First-principles data

Hf4NbN5 (I4/mmm), +4.5% biaxial strain in the (001) plane; PBEsol; calculated band gap 0.00 eV
NbMoV<sub>2</sub>O<sub>8</sub> (Pmmm, orthorhombic), under biaxial strain of +1.6% in the (001) plane; PBE; lattice parameter a 2.970 Å; unit-cell parameter b 6.776 Å; c-axis length 6.709 Å; density 5.150 g/cm^3; average nearest-neighbour interatomic distance 1.993 Å; d<sub>min</sub>(Nb–first shell) 1.976 Å
zinc-blende BP (F-43m); r2SCAN; atomic volume 11.7 A^3/atom; vs expt.: volume = 11.77 Å³/atom (diffraction)
TiSnS2Se2, sheet; PBEsol+SOC; DOS(E<sub>F</sub>) 0.194 states/eV per atom
Be<sub>3</sub>TlNiF<sub>9</sub> (P-6c2, hexagonal); PBE+U; maximum spin magnetic moment on a single atom 1.860 μB
ScAlN2 (P3m1); GW (G0W0 from PBE); calculated direct band gap 4.317 eV
CuBr (Fm-3m); LDA; atomic volume 17.4 A^3/atom; vs expt.: CuBr (F-43m): volume = 23.03 Å³/atom (diffraction)
TiO<sub>2</sub> (P6<sub>4</sub>22, hexagonal); GFN1-xTB (tight binding); CBM effective mass 2.01 m_0; vs expt.: TiO2 (anatase, I41/amd): electron mass = 1 m_e (smallest effective mass, slightly oxygen-deficient)
CsScSeTe (Fmmm, orthorhombic), lattice parameters set to CsAlSeTe values; PBE; calculated band gap 1.65 eV
ordered Hf<sub>0.75</sub>Zr<sub>0.25</sub>O<sub>2</sub> (C2/m, monoclinic), under biaxial strain of -3% in the (001) plane; GW (G0W0 from PBE); calculated band gap 5.61 eV
CdSb (Pbca, orthorhombic), under biaxial strain of +1.5% in the (001) plane; PBE; atomic volume 30.8 A^3/atom; vs expt.: unstrained CdSb (Pbca): volume = 28.46 Å³/atom (diffraction)
Rb2VOF5 (Cmcm); PBE+U; maximum spin magnetic moment on a single atom 0.000 μB
HfZrTi<sub>2</sub>O<sub>8</sub> (Amm2, orthorhombic); r2SCAN (remark: doubtful); directionally averaged hole effective mass (harmonic mean) 1.241 m_0
AgBiTeCl<sub>2</sub> (Cmcm, orthorhombic); r²SCAN+rVV10 (remark: doubtful: it includes the strain energy of another functional's geometry); ΔE<sub>f</sub> -0.65 eV per atom
PbNbO<sub>3</sub> (Pm-3m, cubic); LDA; mean density of states in a window of roughly ±0.2 eV centred on E<sub>F</sub> 0.386 states/eV per atom
FeNbS<sub>4</sub> (Cmmm, orthorhombic); MACE-MPA-0 (machine-learned potential); ΔE<sub>f</sub> -0.54 eV per atom
NbAs (I4<sub>1</sub>md, tetragonal), +2.4% biaxial (001) strain at constant perpendicular cell length; PBEsol; lowest q = 0 optical phonon frequency ν<sub>opt</sub> (minus sign if imaginary) 141.9 cm^-1
Ti<sub>2</sub>TaVS<sub>8</sub> (Cmm2, orthorhombic), under biaxial strain of +1.5% in the (100) plane; HSE06; calculated band gap 0.00 eV
theta-CuGa2 (P4/mmm), -2.25% biaxial strain in the (001) plane, other dimensions held; PBEsol; average nearest-neighbour interatomic distance 2.478 Å; d<sub>min</sub>(Ga–first shell) 2.447 Å; d<sub>max</sub> from Ga to its first coordination shell 2.746 Å
ordered AlAs<sub>0.5</sub>Sb<sub>0.5</sub> (P3m1, trigonal); PBE; lowest q = 0 optical phonon frequency ν<sub>opt</sub> (minus sign if imaginary) 55.87 cm^-1
GaB<sub>2</sub>N<sub>2</sub>P (Cm, monoclinic), pressurized to 5 GPa; rev-vdW-DF2; lattice parameter a 13.99 Å; unit-cell parameter b 2.922 Å; c-axis length 7.649 Å; density 3.550 g/cm^3; average nearest-neighbour interatomic distance 1.544 Å; d<sub>min</sub>(Ga–first shell) 1.828 Å
KScSn<sub>2</sub>O<sub>6</sub> (P4/mmm, tetragonal); PBEsol; CBM effective mass 0.23 m_0
zinc-blende InSb (F-43m); optB86b-vdW; shear modulus (VRH average) 18.73 GPa; modulus of elasticity (Hill average) 48.55 GPa; C<sub>11</sub> 56.12 GPa; C<sub>12</sub> 31.46 GPa; C<sub>44</sub> 24.79 GPa; Poisson's ratio (Voigt–Reuss–Hill average) 0.296; vs expt.: shear modulus = 22.1 GPa (isotropic average of measured elastic constants), Young's modulus = 61.9 GPa (zincblende, isotropic polycrystal average), C11 = 64.7 GPa (cubic), C12 = 36.7 GPa (single crystal, 298 K, adiabatic), C44 = 30.2 GPa (cubic ZnS structure), Poisson's ratio = 0.298 (isotropic average of measured elastic constants)
CdIn<sub>2</sub>Se<sub>2</sub>Te<sub>2</sub> (C2, monoclinic), -1.5% [100] uniaxial strain; mBJ; calculated direct band gap 1.417 eV